Simulation summary

Formula	Space group	Method	Compression modulus [GPa]	lab value
tetragonal ScY2Zn2	P4/mbm	r²SCAN	64	-
hexagonal Ni2SiZr	P6_3/mmc	r²SCAN	187	-
NaBa4Bi3O12	Im-3m	r²SCAN	103	-
orthorhombic MnO5Se2	Pbcn	r2SCAN+U	59	-
tetragonal AgTi4Zn5	P4/mmm	r²SCAN	114	-
MgW4Ir5	P4/mmm	r²SCAN	286	-
monoclinic Li2NiO3	C2/m	r2SCAN+U	134	-
Na2GeSe3	P21/c	r2SCAN+rVV10	20	-
monoclinic C13H9CoN5O5	C2/c	r2SCAN+rVV10	34	-
monoclinic MnSe4Te	C2/m	r2SCAN+rVV10	34	-
orthorhombic S3Tm2	Pnma	r²SCAN	89	-
orthorhombic Sb3Sc5	Pnma	r²SCAN	78	-
tetragonal CaLa4Pt4	I4/m	r²SCAN	50	-
monoclinic CaMgO6Si2	C2/c	r²SCAN	80	bulk modulus = 113 GPa (clinopyroxene, elasticity measurement)
orthorhombic B6Ta3Ti2	Cmmm	r²SCAN	276	-
orthorhombic AgCa2Zn	Amm2	r²SCAN	36	-